Calculated properties

We ran DFT (r2SCAN) on the (001) surface of CuNi2O4 [C2/m] and found that its E_surf is 0.80 J m-2.

We ran r²SCAN+rVV10 on La2MgCu2 [P4/mbm] and found that its magnetic moment is 0.00 μ_B/atom.

When hexagonal N₂Sc₃Sn [P6₃/mmc, hexagonal] is calculated with r²SCAN+rVV10, the density is 5.24 g/cm^3, the formation energy ΔEcp relative to the most competing phases is 6 meV/atom, the atomization energy per atom is 6.03 eV atom⁻¹ and the DOS at the Fermi level is 0.21 per eV per atom.

When ZnP2 [P41212] is calculated with DFT (r2SCAN), the shear modulus is 48 GPa and the Young's modulus (Y) is 118 GPa. Experimentally, it has a shear modulus of 39.3 GPa (by ultrasound, on a single crystal).

When orthorhombic InOTi₃ [Cmcm, orthorhombic] is calculated with DFT (r2SCAN), the bulk modulus K is 141 GPa.

We ran DFT (r2SCAN) on hexagonal In₃Ni₂Sc₃ [P-62m, hexagonal] and found that its density is 6.54 g/cm^3, its formation energy ΔEcp relative to the most competing phases is 17 meV/atom, its atomization energy per atom is 4.10 eV atom⁻¹ and its DOS at the Fermi level is 0.55 per eV per atom.

When tetragonal As₂CuIn₃Se₂ [P-4m2, tetragonal] is calculated with hybrid DFT (HSE06), the calculated energy band gap is 0.47 eV.

We ran DFT (r2SCAN) on the (101) facet of tetragonal Ag₂HgSe₄Si [I-42m, tetragonal] and found that its E_surf is 0.25 J m-2.

When a Li interstitial defect in monoclinic Cu₂In₂STe₃ [C2, monoclinic] is calculated with the study of a defect (r²SCAN+rVV10, against HSE06's band edges), the defect formation energy for a midgap Fermi level, minimized over the allowed atomic chemical potentials is 1.12 eV and the interstitial formation energy at mid-gap (elemental reference) is -0.84 eV.

When hexagonal Ba₅Pa₃Te₁₂ [P-62m, hexagonal] is calculated with DFT (r2SCAN) (remark: the magnetic order is undecided), the maximum on-site magnetic moment is 0.37 Bohr magnetons, the magnetization is 0.01 T, the modulus of the electron spin polarization P(EF) is 100 % and the energy of the lowest non-ferromagnetic order relative to the ferromagnetic state is 0.0 meV per magnetic atom.

When orthorhombic CoLaO₃ [Pnma, orthorhombic] is calculated with DFT (r2SCAN), the elongation of the equilibrium crystal shape is 1.01, the flatness of the equilibrium crystal habit is 1.03, the Wulff-averaged surface energy is 1.52 J m-2, the E_form (5 nm NP) is -2.408 eV atom⁻¹ and the Wadell sphericity of the Wulff polyhedron is 0.93.

We ran r²SCAN+rVV10 on the (001) surface of chalcopyrite CdSnP2 [I-42d] (remark: may be polar) and found that its E_surf is 0.93 J m-2.